Calculated properties

Formula & Space group & experimental value & Theory & Result \\
\hline
Co₂Ni₂CuPd₃ & No. 25 & - & EAM (force field) & VRH shear modulus G 49.53 GPa; VRH Young's modulus 134.3 GPa; highest Γ-point phonon frequency of the simulation cell 269.4 1/cm; ΔE_mix vs. Pmm2 CoNiCu₂ and Pmm2 CoNiPd₂ -3.759 meV/atom; polycrystalline Poisson's ratio ν (Hill average) 0.356; aggregate compressional wave velocity VP 4.693 km/s \\
Ti3Co3Si2Ge & P-6 & - & MACE-MPA-0 (machine-learned potential) & VRH shear modulus G 75.17 GPa; VRH Young's modulus 198.8 GPa; highest Γ-point phonon frequency of the simulation cell 409.5 1/cm; polycrystalline Poisson's ratio ν (Hill average) 0.322; aggregate compressional wave velocity VP 6.765 km/s; transverse wave speed cT in a polycrystalline solid 3.464 km/s \\
Ba2SrZr2SnO9 & Cmmm & - & rigid-ion Morse (force field) & VRH shear modulus G 98.31 GPa; VRH Young's modulus 247.5 GPa; highest Γ-point phonon frequency of the simulation cell 858.9 1/cm; polycrystalline Poisson's ratio ν (Hill average) 0.259; aggregate compressional wave velocity VP 6.969 km/s; transverse wave speed cT in a polycrystalline solid 3.977 km/s \\
Ga3Al3P2As4 & Cm & - & GGA-PBE & VRH shear modulus G 42.97 GPa; VRH Young's modulus 106.8 GPa; polycrystalline Poisson's ratio ν (Hill average) 0.242; Vickers hardness (empirical model) 6.489 GPa \\
SnSiO4 & C2 & - & GGA-PBE & VRH shear modulus G 14.03 GPa; VRH Young's modulus 33.37 GPa; polycrystalline Poisson's ratio ν (Hill average) 0.190; aggregate compressional wave velocity VP 3.495 km/s; transverse wave speed cT in a polycrystalline solid 2.163 km/s \\
Co₄HfZrSi₄ & No. 65 & - & SevenNet-0 (machine-learned potential) & VRH shear modulus G 55.53 GPa; VRH Young's modulus 150.6 GPa; highest Γ-point phonon frequency of the simulation cell 472.1 1/cm; ΔE_mix vs. I4/mmm Co₂HfSi₂ and I4/mmm Co₂ZrSi₂ -0.129 meV/atom; polycrystalline Poisson's ratio ν (Hill average) 0.356; aggregate compressional wave velocity VP 5.711 km/s \\
CsRbCl2 & P4/mmm & - & GGA-PBEsol & VRH shear modulus G 7.45 GPa; VRH Young's modulus 19.34 GPa; C11 25.50 GPa; C12 17.22 GPa; C13 5.25 GPa \\
zinc-blende GaAs & No. 216 & shear modulus 47 GPa (polycrystal, 298 K), Young's modulus 120 GPa (zincblende), C11 120 GPa, C12 53.2 GPa, C44 59.4 GPa (zincblende, single crystal, pure), Poisson's ratio 0.24 & CHGNet 0.3.0 (machine-learned potential) & VRH shear modulus G 7.00 GPa; VRH Young's modulus 17.95 GPa; C11 22.33 GPa; C12 9.47 GPa; C44 7.41 GPa; polycrystalline Poisson's ratio ν (Hill average) 0.282 \\
Pd6SiGe2 & P-6 & - & PET-OMAD-S (machine-learned potential) & VRH shear modulus G 45.23 GPa; VRH Young's modulus 124.6 GPa; highest Γ-point phonon frequency of the simulation cell 322.3 1/cm; ΔE_mix vs. P6̄2m Pd₂Ge and P6̄2m Pd₂Si 8.146 meV/atom; polycrystalline Poisson's ratio ν (Hill average) 0.377; aggregate compressional wave velocity VP 4.713 km/s \\
CdHgZn₂Se₄ & No. 6 & - & GGA-PBEsol & VRH shear modulus G 19.94 GPa; VRH Young's modulus 53.53 GPa; highest Γ-point phonon frequency of the simulation cell 210.2 1/cm \\
Hg₃Sb₂S₂Cl₈ & No. 12 & - & r²SCAN+D3(BJ) & VRH shear modulus G 10.98 GPa; VRH Young's modulus 28.78 GPa; polycrystalline Poisson's ratio ν (Hill average) 0.311; aggregate compressional wave velocity VP 2.836 km/s; transverse wave speed cT in a polycrystalline solid 1.487 km/s; Debye temperature ΘD from the average sound velocity 165.9 K \\
YSc₂In₂N₅ & No. 107 & - & PET-OMat-S (machine-learned potential) & VRH shear modulus G 104.0 GPa; VRH Young's modulus 257.5 GPa; C11 320.4 GPa; C12 59.50 GPa; C13 114.0 GPa; C33 257.3 GPa \\